Simulation summary

HSE06 run on LiCl (P6₃/mmc) finished: cell volume per atom = 17 Å³ per atom [experiment: LiCl (Fm-3m): volume 17.00 Å³/atom (diffraction)]
PBEsol run on ThCr2Si2-type LaCo₂P₂ finished: cell volume per atom = 15 Å³ per atom
EAM (force field) run on MoCo₃ (Pmmn) (remark: doubtful: it relaxed to a cell whose proportions differ from the given one's by over 8%) finished: cell volume per atom = 12 Å³ per atom [experiment: MoCo3 (P63/mmc): volume 11.69 Å³/atom (diffraction)]
HSE06+D3 run on Pt2S3Se (Cm) finished: cell volume per atom = 19 Å³ per atom
CHGNet 0.3.0 (machine-learned potential) run on URh₂Ge₂ (P4/nmm) (remark: not the ground state) finished: cell volume per atom = 18 Å³ per atom
PET-OMAD-S (machine-learned potential) run on La₅Tl₃ (I4/mcm) finished: cell volume per atom = 31 Å³ per atom
HSE06 run on RuFeP₂ (Pmc2₁) (remark: doubtful) finished: cell volume per atom = 12 Å³ per atom
r²SCAN+D3(BJ) run on Ca4AuSnN2 (Amm2) finished: cell volume per atom = 21 Å³ per atom
r2SCAN run on Ta4Ru (I4/m) finished: cell volume per atom = 17 Å³ per atom
MACE-MPA-0 (machine-learned potential) run on Ti₂TaFe (I4/mmm) finished: cell volume per atom = 16 Å³ per atom
r2SCAN run on B2 RhZn finished: cell volume per atom = 13 Å³ per atom
PBEsol run on Ti₃Nb₃Rh₄Cu₄Al₂ (Fmm2) finished: cell volume per atom = 14 Å³ per atom